Computed values

* SiC (space group P3m1, trigonal), under 4.5 GPa: EDIP (force field) volume per atom 10.2 A^3/atom [lab value: SiC (R3m) at ambient pressure: volume 10.36 Å³/atom (diffraction)]